Calculated properties

When monoclinic TaCr₃VN₅ in Cm, No. 8 is calculated with MACE-MPA-0 (machine-learned potential), the cell volume per atom is 8.9 Å3/atom.

We ran LDA on monoclinic RuFeSe₄ in P2/m, No. 10 and found that its cell volume per atom is 16.6 Å3/atom.

We ran GGA-PBE on tetragonal Ca₃Zr₂O₇ in I4/mmm, No. 139 and found that its cell volume per atom is 14.4 Å3/atom.

We ran GGA-PBE on tetragonal Pb₂TiSnO₆ in P4/mmm, No. 123 (remark: doubtful) and found that its directionally averaged hole effective mass (harmonic mean) is 1.408 mₑ.

We ran PBE+D3(BJ) on orthorhombic GaSBr in Pmmn, No. 59 and found that its cell length a is 3.542 Å, its b-axis lattice constant is 5.052 Å, its lattice parameter c is 7.668 Å, its crystallographic density Dx is 4.397 g/cc, its mean NN distance is 2.455 Å and its shortest bond length from S to its first coordination sphere is 2.404 Å.

We ran PBE+U on orthorhombic MgMnAlO₄ in Imma, No. 74 and found that its largest local magnetic moment (spin contribution) is 3.840 μ_B.

We ran GW (G0W0 from PBE) on 2H delafossite copper(I) aluminate (ε_biax = -2.4% in the (0001) plane) and found that its calculated lowest direct band-gap energy E_dir is 3.373 eV.

When monoclinic InGaAlAs₃ in Cm, No. 8 is calculated with r²SCAN, the cell volume per atom is 24.5 Å3/atom.

We ran LDA on fluorite-type germanium oxide and found that its crystallographic density Dx is 6.543 g/cc, its mean NN distance is 2.051 Å, its cell length a is 4.736 Å and its shortest interatomic distance involving Ge is 2.051 Å. As measured, GeO2 (phase not stated) has a density of 4.25 g/cm³.

We ran PET-OMat-S (machine-learned potential) on Ba2LaSbO6 in R-3 (-2% biaxial strain in the (0001) plane) and found that its strain energy Es is 7.671 meV per atom and its average of the two in-plane principal stresses (tension taken as positive) is -3.663 GPa.

When AgAl in P-6m2 (-1% biaxial strain in the (0001) plane) is calculated with SevenNet-0 (machine-learned potential), the cell volume per atom is 16.8 Å3/atom. Experimentally, unstrained AgAl (R-3m) has a volume of 17.18 Å³/atom (diffraction).

When trigonal HfSnSe₄ in P-3m1, No. 164 is calculated with HSE06@PBE, the calculated band gap is 0.97 eV.

When α-caesium lead iodide in Pm-3m, No. 221 is calculated with GW (G0W0 from LDA), the calculated band gap is 2.24 eV.

When β-LiPb in Pm-3m, No. 221 is calculated with GGA-PBE, the cell volume per atom is 22.9 Å3/atom. In experiments on it, the volume is 21.84 Å³/atom (diffraction).

We ran GGA-PBE on orthorhombic NaLaZr₂O₆ in Imm2, No. 44 and found that its cell length a is 5.850 Å, its b-axis lattice constant is 8.147 Å, its lattice parameter c is 5.777 Å, its crystallographic density Dx is 5.311 g/cc, its mean NN distance is 2.159 Å and its shortest interatomic distance involving Zr is 2.088 Å.

We ran LDA on CdBe3SSe3 in R3m and found that its crystallographic density Dx is 4.631 g/cc, its mean NN distance is 2.218 Å, its cell length a is 7.437 Å, its lattice parameter c is 9.172 Å and its ⟨dNN⟩ (Be site, 4-fold coordination) is 2.222 Å.

When δ-TiCu in P4/mmm, No. 123 (+3.6% [100] uniaxial strain) is calculated with GGA-PBEsol (remark: without LO-TO splitting), the highest Γ-point phonon frequency is 241 1/cm.

When tetragonal ordered Sc₀.₅Al₀.₅N in P4/mmm, No. 123 is calculated with GGA-PBE, the CBM effective mass is 0.24 mₑ.

We ran GGA-PBE on rhombohedral ordered In₀.₅Ga₀.₅P in R3m, No. 160 (ε_biax = +2% in the (0001) plane) and found that its calculated band gap is 0.49 eV. Experiment gives In0.5Ga0.5P (phase not stated) a band gap of 1.83 eV (p-type).

When rhombohedral BFO in R3c, No. 161 ((0001) plane strained biaxially by +3%, remaining dimensions unchanged) is calculated with CHGNet 0.3.0 (machine-learned potential), the strain energy Es is 14.81 meV per atom and the average of the two in-plane principal stresses (tension taken as positive) is 5.683 GPa.

When rhombohedral In₂GaAlS₆ in R3, No. 146 is calculated with GGA-PBE, the directionally averaged hole effective mass (harmonic mean) is 0.661 mₑ.

We ran GGA-PBEsol on monoclinic SnGeSi₂O₈ in Pm, No. 6 (ε_biax = -1.5% in the (001) plane) and found that its CBM effective mass is 0.35 mₑ.

We ran GGA-PBEsol on a sheet of Pt2STe (+1% uniaxial strain along a shortest lattice vector) and found that its density of states within about 0.2 eV of the Fermi energy is 0.557 states/eV per atom, its strain energy Es is 0.247 meV per atom and its uniaxial membrane stress (negative in compression) is 0.389 N/m.

We ran GGA-PBE on RuCoNi2Si8 in R3m and found that its density of states within about 0.4 eV of the Fermi energy is 0.279 states/eV per atom.